First-principles data

According to DFT (r2SCAN), Sn2S3Se (No. 44) (-2.4% uniaxial strain parallel to [100]) has a mean electron mass of 0.38 electron masses.
According to rev-vdW-DF2, Sn3GeO4 (Cm) has a mean electron mass of 0.33 electron masses.
At the GLLB-SC level, Tl3Cl2Br (No. 187) shows a mean electron mass of 0.35 electron masses.
According to DFT-PBEsol, Sn3SiO8 (P2) has a mean electron mass of 0.21 electron masses.
According to LAK, TiHfSn2O6 (No. 38) (uniaxial [001] strain of +2.4%, laterally clamped) (remark: doubtful) has a mean electron mass of 1.37 electron masses.
According to DFT-PBE, 4H-silicon has a mean electron mass of 0.33 electron masses. In experiments on Si (Fd-3m), the electron mass is 0.26 mₑ (a conductivity mass).
At the DFT-PBEsol level, Y2GeSiO7 (No. 12) shows a mean electron mass of 0.48 electron masses.
At the DFT (r2SCAN) level, Al4GaAs5 (No. 8) (-1% uniaxial strain parallel to [001]) (remark: doubtful) shows a mean electron mass of 0.32 electron masses.
According to DFT-PBEsol, ZrHf3O8 (No. 38) (+3.38% [010]/[100] shear strain) has a mean electron mass of 0.88 electron masses.
At the r2SCAN+D3(BJ) level, AlB3N4 (No. 44) (P = 1.5 GPa) shows a mean electron mass of 0.64 electron masses.
According to LAK, AlGaAs2 (No. 156) has a mean electron mass of 0.11 electron masses.
At the SCAN level, SnTiSr2O6 (No. 123) (remark: doubtful) shows a mean electron mass of 0.70 electron masses.
According to DFT-PBE, CuLuSSe (No. 109) has a mean electron mass of 0.20 electron masses.
According to PBE+D3(BJ), MgZnO2 (Cm) (at 3 GPa) has a mean electron mass of 0.27 electron masses.
At the rev-vdW-DF2 level, CaSSe4 (No. 31) (remark: doubtful) shows a mean electron mass of 0.47 electron masses.
At the DFT-PBEsol level, ZrGe2N4 (No. 160) (uniaxial [0001] strain of +3%, laterally clamped) shows a mean electron mass of 0.12 electron masses.
According to DFT (LDA), h-BN (P63/mmc) (-0.75% uniaxial strain along [1-100]) has a mean electron mass of 0.53 electron masses.
According to DFT-PBEsol, a 2D slab of ZrPI (biaxial in-plane strain ε = +3%) has a mean electron mass of 0.65 electron masses.
According to DFT-PBEsol, Na3AsSe4 (No. 114) has a mean electron mass of 0.44 electron masses.
According to PBE+D3(BJ), LiRbO8Br2 (No. 160) has a mean electron mass of 1.03 electron masses.
At the vdW-DF-C09 level, ZrAl2BaO6 (No. 155) shows a mean electron mass of 1.44 electron masses.
At the DFT (r2SCAN) level, double perovskite cesium sodium yttrium chloride (in the Cs2NaLaCl6 lattice) shows a mean electron mass of 1.63 electron masses.
At the vdW-DF-C09 level, Al7InP5As3 (No. 8) shows a mean electron mass of 0.34 electron masses.
According to DFT-PBEsol, stishovite (silica) (No. 136) has a mean electron mass of 0.43 electron masses. Measurements on SiO2 (amorphous) find an electron mass of 0.5 m_e (film, tunnelling effective mass, thermally grown thin oxide, Fowler-Nordheim tunnelling).